Relaxed structures from a DFT study of Ir on Ti's site in BaTiO3 (P4mm)

They can include metastable forms and reference structures, such as a clean host or a free molecule. Learned potentials proposed many of the starting structures, and made any amorphous part.

A periodic cell (Ba12IrO36Ti11, charge -1), relaxed in r2SCAN with forces of up to 0.16 eV/Å left:
60
Lattice="-3.972 -7.944 -4.1134 3.972 -7.944 4.1134 -7.944 3.972 4.1134" pbc="T T T"
Ti -5.951 -5.955 -2.144
O -1.988 -11.928 -2.005
O -3.982 -9.952 -2.007
O -5.969 -7.957 -1.995
O -1.988 -8.018 -2.026
O -7.954 -5.954 -2.005
O -4.05 -5.962 -2.012
Ir -1.989 -5.957 -2.029
Ba -3.985 -7.96 -0.014
Ba -7.967 -3.955 -0.016
Ba -3.972 -3.967 -0.021
O -2.009 -13.901 0.107
O -5.954 -9.93 0.143
O -1.978 -9.937 0.106
O -9.932 -5.983 0.104
O -1.993 -5.959 0.083
O -5.967 -5.95 0.108
O -5.931 -1.984 0.086
O -1.98 -1.977 0.108
Ti -5.957 -9.931 2.04
Ti -1.99 -9.938 1.966
Ti -5.967 -5.959 1.965
Ti -1.999 -5.968 1.969
Ti -9.934 -5.946 1.972
Ti -5.974 -1.99 1.953
Ti -1.995 -1.985 1.963
O -5.954 -11.93 2.102
O -1.996 -11.903 2.115
O 1.99 -11.84 2.085
O -7.959 -9.929 2.099
O -3.954 -9.921 2.093
O -0.003 -9.91 2.093
O -5.952 -7.929 2.103
O -1.985 -7.935 2.102
O 1.988 -7.93 2.103
O -7.928 -5.974 2.109
O -3.962 -5.963 2.098
O -0.008 -5.958 2.089
O -5.939 -3.975 2.104
O -1.986 -3.98 2.101
O -7.869 -1.985 2.078
O -3.96 -1.994 2.1
O -5.942 0.006 2.102
Ba -7.932 -11.892 4.107
O -5.956 -9.933 4.11
Ba -7.933 -7.97 4.107
Ba -3.99 -7.964 4.099
Ba 0.006 -7.937 4.094
Ba -7.949 -3.975 4.089
Ba -3.955 -3.961 4.089
Ba -0.01 -3.972 4.1
Ba -7.948 0.005 4.087
Ba -3.964 -0.009 4.088
O -1.988 -5.965 4.205
O -5.955 -5.931 4.205
O -5.959 -1.984 4.216
Ti -5.96 -5.967 6.075
Ti -1.987 -5.963 6.076
Ti -5.959 -1.984 6.072
O -3.959 -5.941 6.215

A periodic cell (Ba12IrO36Ti11, charge +1, atomic moments summing to 1.8 μB), relaxed in r2SCAN with forces of up to 0.28 eV/Å left:
60
Lattice="-3.972 -7.944 -4.1134 3.972 -7.944 4.1134 -7.944 3.972 4.1134" pbc="T T T"
Ti -6.059 -5.963 -2.14
O -1.981 -11.909 -2.013
O -3.97 -9.936 -2.015
O -1.984 -7.98 -2.021
O -5.936 -7.94 -1.99
O -7.92 -5.961 -2.015
O -3.904 -5.961 -1.989
Ir -1.986 -5.959 -2.03
O -1.979 -3.939 -2.023
Ba -3.984 -7.954 -0.002
Ba -7.961 -3.954 -0.021
Ba -3.974 -3.968 -0.007
O -1.979 -13.901 0.129
O -5.954 -9.931 0.122
O -1.984 -9.94 0.12
O -9.928 -5.978 0.098
O -1.984 -5.956 0.067
O -5.954 -5.948 0.106
O -5.958 -1.982 0.12
O -1.975 -1.973 0.112
Ti -9.92 -5.985 1.949
Ti -1.941 -1.986 1.945
Ti -5.977 -9.935 1.957
Ti -2.017 -9.949 1.959
Ti -5.974 -5.963 1.953
Ti -2.008 -5.972 1.998
Ti -5.872 -1.987 1.96
O -5.953 -11.932 2.096
O -1.963 -11.923 2.123
O -7.942 -9.929 2.096
O -3.963 -9.933 2.103
O 0.017 -9.924 2.101
O -5.952 -7.935 2.101
O -1.98 -7.933 2.104
O 1.994 -7.947 2.099
O -7.938 -5.966 2.101
O -3.951 -5.953 2.093
O 0.005 -5.955 2.093
O -5.968 -3.953 2.112
O -1.98 -3.961 2.102
O -7.998 -1.985 2.115
O -3.987 -1.979 2.095
O -5.968 0.001 2.105
Ba -7.941 -11.889 4.095
Ba -7.948 -7.969 4.097
Ba -3.989 -7.965 4.089
Ba -0.001 -7.937 4.083
Ba -7.955 -3.977 4.099
Ba -3.967 -3.968 4.079
Ba -0.01 -3.978 4.09
Ba -7.949 0 4.096
Ba -3.962 -0.003 4.083
O -5.956 -9.934 4.207
O -1.99 -5.962 4.187
O -5.957 -5.938 4.209
O -5.961 -1.98 4.22
Ti -2.051 -5.959 6.061
Ti -5.996 -5.935 6.061
Ti -5.971 -1.99 6.063
O -3.953 -5.951 6.207

A periodic cell (Ba12IrO36Ti11, charge +3, atomic moments summing to 1.8 μB), relaxed in r2SCAN with forces of up to 0.19 eV/Å left:
60
Lattice="-3.972 -7.944 -4.1134 3.972 -7.944 4.1134 -7.944 3.972 4.1134" pbc="T T T"
Ti -6.078 -5.968 -2.161
O -1.978 -11.902 -2.019
O -3.95 -9.909 -2.016
O -5.919 -7.933 -2.005
O -1.987 -7.871 -1.996
O -7.934 -5.965 -2.032
O -3.892 -5.952 -1.995
Ir -1.99 -5.962 -2.016
O -1.979 -4.05 -1.999
Ba -3.989 -7.954 0.027
Ba -0.01 -7.954 0.01
O -1.985 -5.957 -0.02
Ba -7.94 -3.971 -0.045
Ba -3.983 -3.96 0.025
Ba 0.002 -3.972 0.003
O -1.98 -13.899 0.115
O -5.957 -9.932 0.09
O -1.983 -9.931 0.114
O -9.926 -5.954 0.107
O -5.961 -5.95 0.115
O -5.965 -1.982 0.118
O -1.96 -1.983 0.101
Ti -5.988 -9.931 1.9
Ti -1.925 -1.983 1.939
Ti -2.026 -9.961 1.953
Ti -9.912 -6.059 1.956
Ti -5.972 -5.952 1.951
Ti -5.847 -1.982 1.951
O -5.966 -11.934 2.093
O -1.957 -11.923 2.116
O 0.044 -9.952 2.107
O -7.942 -9.93 2.097
O -3.97 -9.937 2.102
O 1.997 -7.953 2.096
O -5.967 -7.947 2.108
O -1.972 -7.922 2.095
O -3.949 -5.951 2.083
Ti -2.002 -5.969 2.122
O 0.007 -5.955 2.086
O -7.965 -5.939 2.106
O -5.982 -3.955 2.118
O -1.964 -3.971 2.085
O -8.023 -1.994 2.113
O -3.98 -1.975 2.084
O -5.982 0.004 2.099
Ba -3.977 -7.958 4.073
Ba -0.003 -7.951 4.09
Ba -7.958 -7.947 4.088
O -1.994 -5.959 4.145
Ba -3.972 -3.96 4.069
Ba -0.006 -3.969 4.094
Ba -3.958 -0.002 4.066
O -5.95 -5.963 4.242
O -5.962 -1.978 4.223
O -5.961 -9.935 4.289
Ti -2.06 -5.958 6.083
Ti -5.995 -5.863 6.079
Ti -5.968 -1.99 6.057
O -3.954 -5.977 6.206
Ba -3.98 -3.96 8.196

A periodic cell (Ba12IrO36Ti11, atomic moments summing to 0.9 μB), relaxed in r2SCAN with forces of up to 0.17 eV/Å left:
60
Lattice="-3.972 -7.944 -4.1134 3.972 -7.944 4.1134 -7.944 3.972 4.1134" pbc="T T T"
Ti -5.994 -5.961 -2.158
O -1.986 -11.91 -2.012
O -3.965 -9.931 -2.015
O -1.986 -7.967 -2.031
O -5.952 -7.943 -2
O -7.938 -5.96 -2.019
O -3.996 -5.959 -2.019
Ir -1.992 -5.959 -2.044
O -1.981 -3.948 -2.035
Ba -3.991 -7.959 -0.016
Ba -7.965 -3.959 -0.024
Ba -3.977 -3.968 -0.026
O -2.008 -13.902 0.102
O -5.957 -9.928 0.138
O -1.978 -9.934 0.107
O -9.929 -5.98 0.097
O -1.993 -5.954 0.076
O -5.967 -5.945 0.112
O -5.933 -1.983 0.086
O -1.979 -1.976 0.112
Ti -5.942 -1.985 1.942
Ti -5.969 -9.927 2.023
Ti -2.006 -9.94 1.956
Ti -9.932 -5.982 1.955
Ti -5.966 -5.958 1.959
Ti -1.998 -5.969 1.965
Ti -1.986 -1.989 1.952
O -5.959 -11.937 2.093
O -1.98 -11.917 2.109
O -7.964 -9.927 2.095
O -3.95 -9.927 2.09
O 0.021 -9.927 2.09
O -5.957 -7.923 2.099
O -1.98 -7.935 2.098
O 1.99 -7.947 2.097
O -7.945 -5.956 2.104
O -3.963 -5.954 2.094
O -0.007 -5.955 2.089
O -5.956 -3.953 2.104
O -1.982 -3.969 2.099
O -7.921 -1.983 2.072
O -3.972 -1.983 2.092
O -5.958 -0.004 2.099
Ba -7.934 -11.894 4.101
O -5.955 -9.931 4.105
Ba -7.941 -7.964 4.102
Ba -3.987 -7.959 4.09
Ba -0.001 -7.938 4.082
Ba -7.953 -3.973 4.085
Ba -3.957 -3.954 4.08
Ba -0.014 -3.964 4.091
Ba -7.949 0.007 4.085
Ba -3.96 -0.006 4.081
O -1.989 -5.963 4.2
O -5.954 -5.931 4.204
O -5.962 -1.98 4.224
Ti -2.009 -5.956 6.064
Ti -5.973 -5.929 6.059
Ti -5.962 -1.982 6.065
O -3.967 -5.957 6.208

A periodic cell (Ba12IrO36Ti11, charge +2, atomic moments summing to 2.7 μB), relaxed in r2SCAN with forces of up to 0.22 eV/Å left:
60
Lattice="-3.972 -7.944 -4.1134 3.972 -7.944 4.1134 -7.944 3.972 4.1134" pbc="T T T"
Ti -6.06 -5.967 -2.153
O -1.976 -11.902 -2.012
O -3.964 -9.924 -2.016
O -5.942 -7.944 -2.005
O -1.982 -7.905 -1.988
O -7.925 -5.957 -2.026
O -3.92 -5.96 -1.99
Ir -1.988 -5.959 -2.021
O -1.978 -4.012 -1.99
Ba -0.014 -11.922 -0.014
Ba -3.995 -7.957 0.005
Ba -0.002 -7.959 -0.003
O -1.983 -5.957 0.011
Ba -7.943 -3.972 -0.032
Ba -3.991 -3.961 0.004
O -1.978 -13.9 0.117
O -5.961 -9.934 0.089
O -1.985 -9.929 0.108
O -5.96 -5.956 0.11
O -9.924 -5.949 0.124
O -5.967 -1.98 0.119
O -1.969 -1.985 0.097
Ti -5.987 -9.936 1.902
Ti -1.938 -1.985 1.935
Ti -2.025 -9.957 1.952
Ti -9.918 -6.031 1.965
Ti -5.982 -5.963 1.951
Ti -2.011 -5.972 2.037
Ti -5.87 -1.987 1.957
O -5.953 -11.915 2.102
O -1.969 -11.915 2.115
O -7.935 -9.929 2.102
O -3.967 -9.929 2.102
O 0.029 -9.935 2.105
O 1.999 -7.952 2.1
O -5.959 -7.948 2.114
O -1.973 -7.919 2.09
O -7.945 -5.954 2.108
O -3.945 -5.958 2.081
O 0.013 -5.955 2.084
O -5.968 -3.962 2.115
O -1.975 -3.975 2.082
O -7.988 -1.986 2.121
O -3.986 -1.982 2.087
O -5.963 0.012 2.105
Ba -3.974 -7.952 4.08
Ba -0.007 -7.945 4.084
Ba -3.974 -3.97 4.066
Ba -0.006 -3.976 4.085
Ba -7.936 0.008 4.104
Ba -3.967 0.001 4.069
O -5.95 -5.965 4.241
O -1.99 -5.954 4.17
O -5.957 -1.981 4.226
O -5.955 -9.931 4.296
Ti -2.052 -5.96 6.056
Ti -5.998 -5.89 6.083
Ti -5.972 -1.991 6.063
O -3.949 -5.96 6.208
Ba -3.978 -3.962 8.205

A periodic cell (Ba26IrO78Ti25, charge -1), relaxed in r2SCAN:
130
Lattice="11.9159 3.972 0 0 11.9159 -4.1134 3.972 0 12.3402" pbc="T T T"
Ti 1.979 9.943 -2.156
Ti 5.95 9.931 -2.156
Ti 9.924 9.926 -2.155
Ti 9.921 13.906 -2.16
O 1.985 7.936 -2.01
O 5.964 7.934 -2.003
O 3.987 9.912 -2.004
O 7.95 9.917 -2.003
O 11.913 9.924 -2.001
O 1.984 11.846 -2.025
O 5.973 11.899 -2.001
O 9.923 11.905 -2.004
O 7.95 13.893 -2.004
O 11.904 13.885 -2.003
O 1.983 1.984 0.014
Ba 3.952 3.953 -0.012
Ba 7.94 3.972 -0.025
Ba 3.97 7.94 -0.026
Ba 7.941 7.942 -0.026
Ba 11.932 7.926 -0.013
Ba 3.977 11.91 -0.023
Ba 7.942 11.917 -0.025
Ba 11.914 11.913 -0.028
O 5.979 1.981 0.1
O 1.984 5.979 0.101
O 5.957 5.959 0.111
O 9.905 5.96 0.097
O 1.987 9.928 0.113
O 5.957 9.935 0.12
O 9.925 9.931 0.115
O 9.928 13.905 0.12
Ti 5.942 1.982 1.956
Ti 1.984 5.941 1.957
Ti 5.957 5.952 1.955
Ti 9.937 5.956 1.956
Ti 1.985 9.922 1.959
Ti 5.957 9.926 1.965
Ti 9.93 9.925 1.956
Ti 9.923 13.897 1.964
Ir 1.983 1.986 2.092
O 4.04 1.983 2.09
O 1.984 4.043 2.091
O 5.971 3.983 2.111
O 9.911 3.961 2.11
O 3.981 5.977 2.112
O 7.934 5.967 2.109
O 11.842 5.96 2.091
O 1.985 7.963 2.11
O 5.96 7.956 2.112
O 9.911 7.962 2.113
O 3.971 9.94 2.111
O 7.937 9.946 2.115
O 11.901 9.951 2.112
O 5.954 11.924 2.119
O 9.923 11.928 2.115
O 11.918 13.911 2.108
Ba 3.978 3.973 4.089
Ba 7.938 3.969 4.089
Ba 11.907 3.966 4.087
Ba 3.971 7.949 4.089
Ba 7.936 7.945 4.089
Ba 11.903 7.947 4.088
Ba 3.981 11.923 4.1
Ba 7.932 11.925 4.102
Ba 11.913 11.92 4.09
O 1.984 1.986 4.201
O 5.962 1.984 4.241
O 5.953 5.954 4.235
O 9.918 5.957 4.231
O 5.955 9.923 4.234
O 9.928 9.93 4.236
O 13.9 9.935 4.229
O 9.938 13.901 4.229
O 13.905 13.907 4.231
Ti 5.953 1.982 6.089
Ti 5.951 5.959 6.082
Ti 9.921 5.953 6.076
Ti 13.898 5.954 6.084
Ti 5.949 9.931 6.088
Ti 9.921 9.931 6.079
Ti 13.897 9.926 6.073
Ti 9.923 13.899 6.081
Ti 13.898 13.905 6.077
O 3.968 1.988 6.217
O 7.944 1.991 6.232
O 5.954 3.97 6.23
O 9.93 3.976 6.227
O 13.902 3.983 6.214
O 3.969 5.952 6.223
O 7.943 5.955 6.227
O 11.918 5.959 6.211
O 5.955 7.934 6.222
O 9.93 7.941 6.227
O 13.9 7.942 6.212
O 3.972 9.928 6.229
O 7.948 9.926 6.229
O 11.919 9.925 6.223
O 5.958 11.894 6.221
O 9.934 11.912 6.23
O 13.903 11.914 6.225
O 11.926 13.9 6.22
Ba 3.981 3.962 8.214
Ba 7.93 3.96 8.217
Ba 11.912 3.969 8.203
Ba 3.968 7.942 8.207
Ba 7.937 7.941 8.207
Ba 11.913 7.94 8.204
Ba 7.922 11.931 8.218
Ba 11.915 11.913 8.205
O 5.954 5.96 8.34
O 9.927 5.954 8.341
O 13.893 5.957 8.319
O 5.956 9.907 8.324
O 9.933 9.925 8.341
O 13.9 9.921 8.34
O 13.9 13.901 8.337
O 5.955 1.983 8.381
Ti 5.95 5.962 10.194
Ti 9.923 5.954 10.188
Ti 13.898 5.956 10.188
O 3.949 1.983 10.326
Ti 5.952 1.985 10.28
O 7.965 1.981 10.331
O 5.957 3.985 10.333
O 9.931 3.969 10.341
O 13.902 3.972 10.335
O 7.947 5.953 10.337
O 11.914 5.953 10.326
O 13.901 7.936 10.336
Ba 3.986 0.017 12.331

A periodic cell (Ba26IrO78Ti25, charge +1, atomic moments summing to 1.8 μB), relaxed in r2SCAN with forces of up to 0.15 eV/Å left:
130
Lattice="11.9159 3.972 0 0 11.9159 -4.1134 3.972 0 12.3402" pbc="T T T"
Ti 1.998 9.902 -2.161
Ti 5.957 9.925 -2.157
Ti 9.928 9.925 -2.161
Ti 9.972 13.896 -2.158
O 1.986 7.962 -2.013
O 5.96 7.95 -2.005
O 3.973 9.933 -2.001
O 7.943 9.938 -2.002
O 11.916 9.935 -2.005
O 1.986 11.891 -2.014
O 5.947 11.934 -1.989
O 9.926 11.928 -2.002
O 7.928 13.911 -2.003
O 11.913 13.902 -2.002
Ba 3.956 3.961 -0.024
Ba 7.942 3.974 -0.041
Ba 3.97 7.946 -0.031
Ba 7.937 7.944 -0.034
Ba 11.921 7.933 -0.022
Ba 3.983 11.897 -0.003
Ba 7.949 11.906 -0.017
Ba 11.912 11.91 -0.027
O 1.984 1.989 0.117
O 5.951 1.99 0.138
O 1.985 5.979 0.11
O 5.957 5.955 0.124
O 9.937 5.957 0.135
O 1.985 9.924 0.124
O 5.96 9.928 0.126
O 9.93 9.922 0.122
O 9.927 13.901 0.118
Ti 6.046 1.985 1.972
Ti 1.958 5.983 1.956
Ti 5.902 5.958 1.96
Ti 9.838 5.953 1.975
Ti 1.982 9.931 1.961
Ti 5.952 9.922 1.968
Ti 9.915 9.925 1.96
Ti 9.924 13.894 1.96
Ir 1.987 1.988 2.096
O 3.911 1.99 2.135
O 1.989 4.003 2.101
O 5.947 3.966 2.126
O 9.944 3.98 2.127
O 7.965 5.95 2.11
O 3.981 5.96 2.113
O 11.981 5.959 2.135
O 1.987 7.935 2.11
O 5.964 7.935 2.115
O 9.946 7.929 2.124
O 3.973 9.927 2.113
O 7.951 9.922 2.114
O 11.922 9.931 2.112
O 5.959 11.915 2.112
O 9.93 11.91 2.11
O 11.918 13.899 2.108
Ba 3.975 3.991 4.117
Ba 7.942 3.973 4.108
Ba 11.912 3.957 4.113
Ba 7.936 7.95 4.101
Ba 3.968 7.951 4.096
Ba 11.902 7.964 4.113
Ba 3.975 11.916 4.088
Ba 7.941 11.916 4.09
Ba 11.91 11.922 4.092
O 1.987 1.986 4.194
O 5.952 1.986 4.223
O 5.959 5.957 4.231
O 9.939 5.956 4.223
O 5.958 9.928 4.234
O 9.93 9.932 4.236
O 13.901 9.938 4.232
O 9.927 13.902 4.23
O 13.9 13.905 4.23
Ti 5.957 1.983 6.068
Ti 5.953 5.967 6.075
Ti 9.922 5.958 6.07
Ti 13.9 5.96 6.112
Ti 5.951 9.935 6.082
Ti 9.92 9.937 6.077
Ti 13.896 9.937 6.07
Ti 9.922 13.901 6.068
Ti 13.898 13.908 6.069
O 3.963 1.985 6.212
O 7.941 1.985 6.219
O 5.958 3.969 6.222
O 9.934 3.972 6.22
O 13.904 3.975 6.218
O 3.975 5.958 6.221
O 7.954 5.956 6.218
O 11.933 5.957 6.211
O 5.959 7.941 6.218
O 9.935 7.942 6.224
O 13.902 7.938 6.218
O 3.971 9.936 6.225
O 7.947 9.933 6.226
O 11.919 9.932 6.224
O 5.958 11.916 6.214
O 9.93 11.92 6.227
O 13.902 11.92 6.225
O 11.915 13.908 6.225
Ba 3.974 3.975 8.197
Ba 7.941 3.971 8.198
Ba 11.909 3.97 8.196
Ba 3.972 7.939 8.192
Ba 7.944 7.942 8.194
Ba 11.911 7.946 8.198
Ba 7.933 11.928 8.207
Ba 11.921 11.914 8.194
O 5.96 5.962 8.342
O 9.933 5.958 8.339
O 13.901 5.959 8.312
O 5.958 9.915 8.335
O 9.93 9.937 8.347
O 13.9 9.93 8.342
O 5.955 1.987 8.351
O 13.903 13.911 8.351
Ti 5.954 1.985 10.184
Ti 5.955 5.946 10.183
Ti 9.922 5.954 10.178
Ti 13.898 5.959 10.171
O 3.969 1.991 10.329
O 7.942 1.99 10.336
O 5.956 3.984 10.325
O 9.929 3.975 10.336
O 13.902 3.983 10.328
O 7.947 5.962 10.335
O 11.924 5.96 10.33
O 13.901 7.944 10.329
Ba 3.984 0.014 12.316

A periodic cell (Ba26IrO78Ti25, atomic moments summing to 0.9 μB), relaxed in r2SCAN with forces of up to 0.11 eV/Å left:
130
Lattice="11.9159 3.972 0 0 11.9159 -4.1134 3.972 0 12.3402" pbc="T T T"
Ti 1.985 9.904 -2.165
Ti 5.954 9.929 -2.162
Ti 9.928 9.922 -2.162
Ti 9.933 13.9 -2.165
O 5.956 7.947 -2.008
O 1.986 7.955 -2.018
O 3.972 9.935 -2.004
O 7.945 9.933 -2.008
O 11.916 9.933 -2.01
O 1.985 11.896 -2.024
O 5.956 11.92 -2.003
O 9.93 11.919 -2.011
O 7.941 13.903 -2.012
O 11.918 13.907 -2.006
O 1.981 1.984 0.018
Ba 3.95 3.949 -0.028
Ba 7.941 3.971 -0.042
Ba 3.972 7.937 -0.035
Ba 7.945 7.941 -0.038
Ba 11.931 7.921 -0.029
Ba 3.982 11.906 -0.023
Ba 7.945 11.911 -0.028
Ba 11.911 11.907 -0.034
O 5.976 1.983 0.105
O 1.984 5.975 0.101
O 5.956 5.954 0.114
O 9.908 5.955 0.1
O 1.986 9.924 0.113
O 5.957 9.929 0.118
O 9.93 9.924 0.112
O 9.928 13.901 0.115
Ti 1.98 5.972 1.948
Ti 9.902 5.953 1.948
Ti 5.976 1.981 1.95
Ti 5.945 5.953 1.951
Ti 1.984 9.932 1.954
Ti 5.956 9.924 1.962
Ti 9.925 9.923 1.951
Ti 9.925 13.895 1.96
Ir 1.985 1.983 2.087
O 3.992 1.985 2.09
O 1.985 3.99 2.087
O 5.955 3.967 2.108
O 9.93 3.973 2.107
O 3.97 5.951 2.107
O 7.946 5.954 2.101
O 11.894 5.955 2.087
O 1.987 7.937 2.102
O 5.957 7.938 2.104
O 9.931 7.938 2.108
O 3.973 9.928 2.104
O 7.947 9.925 2.107
O 11.92 9.922 2.107
O 5.956 11.913 2.112
O 9.933 11.912 2.105
O 11.922 13.9 2.101
Ba 3.982 3.977 4.093
Ba 7.939 3.967 4.091
Ba 11.905 3.963 4.088
Ba 3.972 7.943 4.087
Ba 7.938 7.943 4.087
Ba 11.903 7.948 4.09
Ba 3.983 11.918 4.095
Ba 7.932 11.92 4.094
Ba 11.914 11.915 4.086
O 1.986 1.983 4.206
O 5.962 1.982 4.239
O 5.957 5.951 4.226
O 9.922 5.955 4.228
O 5.957 9.918 4.222
O 9.931 9.926 4.228
O 13.901 9.929 4.224
O 9.939 13.897 4.221
O 13.904 13.9 4.22
Ti 5.955 1.981 6.084
Ti 5.953 5.959 6.073
Ti 9.92 5.953 6.071
Ti 13.898 5.957 6.091
Ti 5.951 9.929 6.071
Ti 9.92 9.932 6.07
Ti 13.897 9.928 6.065
Ti 9.924 13.897 6.068
Ti 13.899 13.905 6.064
O 3.969 1.982 6.215
O 7.948 1.981 6.225
O 5.956 3.968 6.224
O 9.934 3.969 6.219
O 13.903 3.974 6.21
O 3.972 5.95 6.218
O 7.944 5.953 6.221
O 11.92 5.954 6.208
O 5.957 7.935 6.214
O 9.933 7.941 6.22
O 13.902 7.937 6.21
O 3.972 9.927 6.219
O 7.947 9.926 6.22
O 11.918 9.924 6.218
O 5.957 11.896 6.207
O 9.933 11.913 6.219
O 13.903 11.914 6.219
O 11.925 13.901 6.214
Ba 3.981 3.961 8.205
Ba 7.933 3.957 8.206
Ba 11.91 3.966 8.197
Ba 3.97 7.944 8.191
Ba 7.942 7.944 8.193
Ba 11.909 7.944 8.196
Ba 7.922 11.933 8.203
Ba 11.913 11.913 8.191
O 5.957 5.964 8.335
O 9.927 5.956 8.336
O 13.891 5.956 8.312
O 5.957 9.911 8.328
O 9.928 9.932 8.34
O 13.901 9.926 8.338
O 13.902 13.905 8.339
O 5.955 1.982 8.372
Ti 5.955 5.944 10.18
Ti 9.923 5.952 10.177
Ti 13.898 5.955 10.174
O 3.951 1.985 10.313
Ti 5.953 1.978 10.253
O 7.963 1.983 10.319
O 5.957 3.988 10.318
O 9.93 3.972 10.332
O 13.9 3.974 10.325
O 7.944 5.961 10.332
O 11.912 5.959 10.32
O 13.899 7.943 10.325
Ba 3.991 0.017 12.312

A periodic cell (Ba26IrO78Ti25, charge +2, atomic moments summing to 2.7 μB), relaxed in r2SCAN with forces of up to 0.13 eV/Å left:
130
Lattice="11.9159 3.972 0 0 11.9159 -4.1134 3.972 0 12.3402" pbc="T T T"
Ti 5.963 9.929 -2.153
Ti 9.926 9.922 -2.164
Ti 9.989 13.896 -2.161
Ti 2.008 9.831 -2.144
O 5.953 7.95 -2.002
O 1.984 7.971 -2
O 3.961 9.945 -1.993
O 7.945 9.934 -2.005
O 11.92 9.934 -1.998
O 5.947 11.927 -1.994
O 9.93 11.925 -2.007
O 1.979 11.966 -1.98
O 7.924 13.906 -2.011
O 11.914 13.914 -1.997
Ba 3.972 3.967 -0.017
Ba 7.941 3.976 -0.043
Ba 3.98 7.943 -0.026
Ba 7.932 7.941 -0.036
Ba 11.9 7.939 -0.018
Ba 3.995 11.905 -0.001
Ba 7.95 11.904 -0.023
Ba 11.898 11.908 -0.023
O 5.95 1.988 0.131
O 1.985 5.953 0.133
O 5.954 5.954 0.125
O 9.932 5.957 0.117
O 1.981 9.933 0.11
O 5.956 9.927 0.124
O 9.928 9.919 0.12
O 9.924 13.898 0.116
O 1.978 1.989 0.189
Ti 1.979 9.981 1.949
Ti 6.061 1.983 1.968
Ti 5.894 5.955 1.961
Ti 9.833 5.952 1.964
Ti 1.95 6.052 1.971
Ti 5.952 9.925 1.96
Ti 9.909 9.918 1.959
Ti 9.924 13.892 1.953
Ir 1.982 1.988 2.106
O 3.918 1.989 2.13
O 1.983 3.928 2.134
O 5.95 3.969 2.12
O 9.933 3.975 2.115
O 3.975 5.944 2.116
O 7.966 5.954 2.104
O 11.955 5.959 2.128
O 1.985 7.92 2.106
O 5.955 7.935 2.116
O 9.938 7.935 2.117
O 3.963 9.919 2.107
O 7.946 9.922 2.109
O 11.928 9.919 2.117
O 5.953 11.912 2.109
O 9.933 11.909 2.109
O 11.922 13.893 2.106
O 1.981 1.986 4.14
Ba 3.985 3.986 4.119
Ba 7.942 3.971 4.098
Ba 11.89 3.964 4.115
Ba 7.932 7.948 4.094
Ba 3.971 7.957 4.096
Ba 11.886 7.962 4.117
Ba 3.974 11.903 4.085
Ba 7.946 11.906 4.083
Ba 11.898 11.927 4.095
O 5.953 1.984 4.219
O 5.959 5.959 4.232
O 9.931 5.957 4.225
O 5.955 9.933 4.244
O 9.924 9.931 4.239
O 13.901 9.926 4.22
O 9.921 13.9 4.24
O 13.9 13.905 4.227
Ti 5.966 1.982 6.059
Ti 5.945 5.959 6.069
Ti 9.906 5.958 6.068
Ti 5.95 9.923 6.082
Ti 9.913 9.935 6.079
Ti 13.888 9.956 6.062
Ti 9.92 13.898 6.077
Ti 13.895 13.914 6.064
O 3.954 1.979 6.199
O 7.939 1.98 6.216
O 5.955 3.967 6.221
O 9.933 3.966 6.22
O 13.901 3.968 6.2
O 3.974 5.954 6.218
O 7.952 5.953 6.22
O 11.939 5.952 6.205
Ti 13.893 5.988 6.162
O 5.957 7.943 6.232
O 9.932 7.939 6.226
O 13.902 7.924 6.202
O 3.971 9.936 6.229
O 7.943 9.933 6.234
O 11.924 9.929 6.22
O 5.955 11.932 6.234
O 9.927 11.92 6.232
O 13.905 11.913 6.217
O 11.919 13.907 6.225
Ba 3.971 3.98 8.194
Ba 7.949 3.965 8.192
Ba 11.898 3.966 8.203
Ba 3.971 7.931 8.192
Ba 7.947 7.935 8.197
Ba 11.901 7.953 8.203
Ba 7.948 11.912 8.213
Ba 11.921 11.912 8.193
O 5.953 1.983 8.329
O 9.93 5.955 8.345
O 13.903 5.957 8.273
O 13.904 9.924 8.34
O 13.906 13.908 8.346
O 5.96 5.951 8.357
O 5.955 9.938 8.361
O 9.926 9.934 8.351
Ti 5.955 1.958 10.142
Ti 5.952 5.891 10.188
Ti 9.914 5.953 10.181
Ti 13.892 5.958 10.174
O 3.972 1.993 10.323
O 7.927 1.991 10.346
O 5.954 3.974 10.346
O 9.925 3.979 10.341
O 13.906 3.987 10.319
O 7.939 5.963 10.343
O 11.932 5.962 10.319
O 13.905 7.938 10.32
Ba 3.967 0.004 12.316

A periodic cell (Ba12IrO36Ti11, charge +2, net moment 3 μB), relaxed in HSE06 with forces of up to 0.17 eV/Å left:
60
Lattice="-3.972 -7.944 -4.1134 3.972 -7.944 4.1134 -7.944 3.972 4.1134" pbc="T T T"
Ti -6.077 -5.989 -2.175
O -1.965 -11.886 -2.003
O -3.971 -9.924 -2.01
O -5.943 -7.94 -2.007
O -1.983 -7.878 -1.965
O -7.891 -5.953 -2.023
O -3.885 -5.956 -1.968
Ir -1.979 -5.959 -2.014
O -1.97 -4.035 -1.973
Ba -4.008 -7.965 -0.016
O -1.98 -5.952 0.042
Ba -7.962 -3.966 -0.035
Ba -3.991 -3.96 -0.02
O -1.964 -13.899 0.141
O -5.97 -9.931 0.106
O -1.983 -9.932 0.128
O -5.966 -5.954 0.138
O -5.971 -1.978 0.137
O -1.96 -1.979 0.115
O -9.919 -5.948 0.168
Ti -2.066 -9.991 1.93
Ti -6.027 -9.95 1.882
Ti -6.031 -5.973 1.929
Ti -5.858 -1.998 1.933
Ti -1.915 -2.005 1.911
Ti -9.925 -6.059 1.953
Ti -2.069 -5.998 1.974
O -5.934 -11.9 2.103
O -1.961 -11.895 2.115
O -7.899 -9.922 2.111
O -3.934 -9.919 2.102
O 0.063 -9.924 2.112
O 2.016 -7.954 2.105
O -5.943 -7.934 2.113
O -1.961 -7.883 2.09
O -7.938 -5.953 2.119
O -3.918 -5.95 2.078
O 0.071 -5.947 2.093
O -5.964 -3.966 2.112
O -1.971 -3.952 2.082
O -8.008 -1.989 2.14
O -4.011 -1.983 2.078
O -5.955 0.018 2.103
Ba -3.986 -3.973 4.048
Ba -7.943 -7.959 4.096
Ba -3.995 -7.96 4.073
Ba -0.023 -7.94 4.063
Ba -7.955 -3.983 4.089
Ba -0.033 -3.993 4.066
Ba -7.935 -0.002 4.079
Ba -3.981 -0.008 4.05
O -1.997 -5.954 4.201
O -5.951 -9.931 4.343
O -5.943 -5.964 4.267
O -5.948 -1.98 4.252
Ti -2.088 -5.974 6.025
Ti -6.011 -1.998 6.044
Ti -6.03 -5.866 6.064
O -3.919 -5.957 6.219
Ba -3.959 -3.957 8.195
